First-principles data

Calculations on β-NaS ((0001) biaxial strain, ε = +1%) with PET-OMat-S (machine-learned potential) yield a volume of 23.0 Å³/atom. When unstrained NaS (R-3m) is measured, the volume is 26.23 Å³/atom (diffraction).
With GGA-PBE, we obtain for Hg2NI in R3m (at 2 GPa) a volume of 25.8 Å³/atom.
With GGA-PBE, we obtain for AgF4Ni in Cmmm a volume of 13.6 Å³/atom.
With DFT-LDA, we obtain for GeSi5 in P3m1 a volume of 20.2 Å³/atom.
Calculations on GeHfO4 in P-3m1 (P3m1 ordering, 38% unlike pairs) with r²SCAN yield a volume of 25.0 Å³/atom. Measurements on GeHfO4 (I41/a) find a volume of 10.34 Å³/atom (diffraction).
With r²SCAN, we obtain for Ga4Sn3Pb in I-42m a volume of 23.8 Å³/atom.
Calculations on Mn3C in Pnma with DFT-LDA (remark: doubtful) yield a volume of 8.6 Å³/atom.
With r²SCAN, we obtain for gamma-N5P3 a volume of 9.3 Å³/atom. As measured, it has a volume of 9.25 Å³/atom (diffraction).
Calculations on double perovskite CrFeLa2O6 in R-3 (-1% [0001] uniaxial strain) with GGA-PBE (remark: not the ground state) yield a volume of 12.1 Å³/atom.
With PET-MAD-S 1.6 (machine-learned potential), we obtain for InN2Y in P4/mmm a volume of 13.7 Å³/atom.
With GGA-PBEsol, we obtain for ordered Mg0.5Zn0.5Sc2Se4 in F-43m a volume of 23.8 Å³/atom.
Calculations on ordered CuSe0.5Te0.5 in P-6m2 (-1.6% [0001] uniaxial strain) with DFT-LDA yield a volume of 18.0 Å³/atom.